1. LiRuN in P63mc, +0.8% biaxial strain in the (0001) plane: TPSS strain energy 2.090 meV per atom, average in-plane stress (tensile positive) 3.316 GPa
2. La3CrSnO8 in Cmcm: r2SCAN largest local magnetic moment (spin contribution) 0.980 Bohr magnetons
3. rhombohedral YOF in R-3m, started as R-3m: HSE06@PBE computed energy band gap 6.79 eV [lab value: band gap 7.2 eV (powder)]
4. IrO2 in P42/mnm, -2% uniaxial strain along [110]: r2SCAN lowest ω_opt(Γ) (< 0 if imaginary) 172.1 1/cm
5. Ti2GeSi3 in P2/c, +2% biaxial strain in the (001) plane: PBEsol maximum first-shell bond length around titanium 3.284 Å, ε_zz (z normal to the (001) plane) -0.506 %
6. ZrMoN2 in P-6m2: PET-MAD-S 1.6 (machine-learned potential) cell volume per atom 10.8 Å³ per atom
7. 2H-TaS2: PBE+D3(BJ) (remark: without LO-TO splitting) highest phonon wavenumber at q = 0 (without LO–TO splitting) 397 1/cm [lab value: highest zone-centre phonon 400 cm⁻¹ (2H, Raman spectroscopy)]
8. W2MoReS8 in P3m1, -1.6% biaxial strain in the (0001) plane: PBE+D3(BJ) electronic DOS in a window of about ±0.4 eV centered on the Fermi energy 0.231 states/eV per atom, strain energy 6.053 meV per atom, average in-plane stress (tensile positive) -3.677 GPa
9. Ba2CaTi3O9 in Cmmm: rigid-ion Morse (force field) bulk modulus B 166 GPa
10. Ta8Nb2C5 in C2/m, +1.5% uniaxial strain along [100]: PBEsol maximum first-shell bond length around tantalum 2.197 Å, average transverse strain -0.328 %
11. HgSbSe2S, sheet: PBEsol electron effective mass 0.14 m_0
12. BaSrPb2O6 in Cmmm: r2SCAN ΔH_f -1.89 eV atom⁻¹
13. Ge2Si3C3Sn2 in R3m: LDA ΔH_f 0.33 eV atom⁻¹
14. face-centered cubic Ru: SevenNet-l3i5 (machine-learned potential) speed of sound (longitudinal, polycrystalline) 6.060 km/s, polycrystalline transverse sound velocity 2.765 km/s, Debye temperature (elastic) 385.2 K [lab value: Ru (A3, P63/mmc): Debye temperature 580 K; Ru (hcp, P63/mmc): longitudinal speed of sound 6530 m/s (293 K), transverse speed of sound 3740 m/s]
15. TaNbC2 in P-6m2: PBEsol electronic DOS in a window of about ±0.4 eV centered on the Fermi energy 0.738 states/eV per atom
16. matlockite-type BiOI: GW (G₀W₀@PBEsol) computed E_g (direct) 2.700 eV [lab value: smallest direct gap 1.94 eV (298 K, optical absorption)]